First-principles data

Task: estimate the hybrid DFT (HSE06) result for rhombohedral LiInO2 (lithium indium oxide) [#166].
Answer: theoretical band gap 3.92 eV
When LiInO2 (I41/amd) is measured, the optical gap is 4.0 eV (from a Tauc plot, at an unstated temperature, by diffuse reflectance, on a powder).

Q: What does PBE+D3(BJ) give for a 2D sheet of trigonal Bi2Cu3 [#164] (2 layers)?
A: The theoretical band gap is 0.00 eV.

Task: estimate the hybrid DFT (HSE06) result for orthorhombic GeSc2SeTe3 (0 1 0) [#44] (8.8 Å film).
Answer: theoretical band gap 1.21 eV

Task: estimate the DFT (PBE) result for wurtzite indium nitride (10-10) (9.2 Å film).
Answer: theoretical band gap 0.46 eV
In experiments on bulk InN (P63mc), the band gap is 0.7 eV (approximate).